Relaxed structures from a DFT study of interstitial Si in MoS2 (R3m)

They can include metastable forms and reference structures, such as a clean host or a free molecule. Learned potentials proposed many of the starting structures, and made any amorphous part.

A periodic cell (Mo16S32Si), relaxed in r2SCAN+rVV10 with forces of up to 0.27 eV/Å left:
49
Lattice="6.3508 -3.6667 -6.1949 0 7.3333 -6.1949 6.3508 3.6667 6.1949" pbc="T T T"
Mo 6.35 3.654 -12.283
S 6.352 -1.822 -7.664
S 4.763 0.919 -7.7
S 7.945 0.919 -7.7
S 3.188 3.662 -7.732
S 6.354 3.682 -7.681
S 9.519 3.661 -7.73
S 1.617 6.404 -7.689
S 4.761 6.428 -7.699
S 7.946 6.427 -7.697
S 11.09 6.405 -7.689
Mo 9.51 1.849 -6.151
Mo 3.196 1.851 -6.154
Mo 6.352 7.325 -6.151
Mo 4.722 -0.915 -6.124
Mo 6.355 1.832 -6.147
Mo 1.646 4.566 -6.117
Mo 4.732 4.587 -6.137
Mo 7.975 4.585 -6.136
Mo 11.06 4.569 -6.117
Mo 3.189 7.359 -6.126
Mo 9.522 7.357 -6.124
S 6.354 -1.817 -4.578
S 4.77 0.933 -4.576
S 7.937 0.932 -4.576
S 6.353 3.675 -4.597
S 1.61 6.415 -4.558
S 4.769 6.423 -4.574
S 7.937 6.422 -4.575
S 11.096 6.415 -4.554
S 3.197 3.659 -4.543
S 9.51 3.658 -4.543
S 3.187 1.836 -1.526
S 6.353 1.847 -1.491
S 9.52 1.835 -1.526
S 4.757 4.595 -1.51
S 7.951 4.595 -1.514
S 6.353 7.348 -1.466
Mo 6.357 5.499 0.043
Mo 1.634 2.751 0.069
Mo 4.745 2.763 0.055
Mo 7.964 2.764 0.053
S 3.183 1.843 1.646
S 6.355 1.845 1.602
S 9.524 1.842 1.646
S 4.756 4.614 1.61
S 7.956 4.614 1.608
S 6.353 7.343 1.608
Si 6.354 3.716 3.276
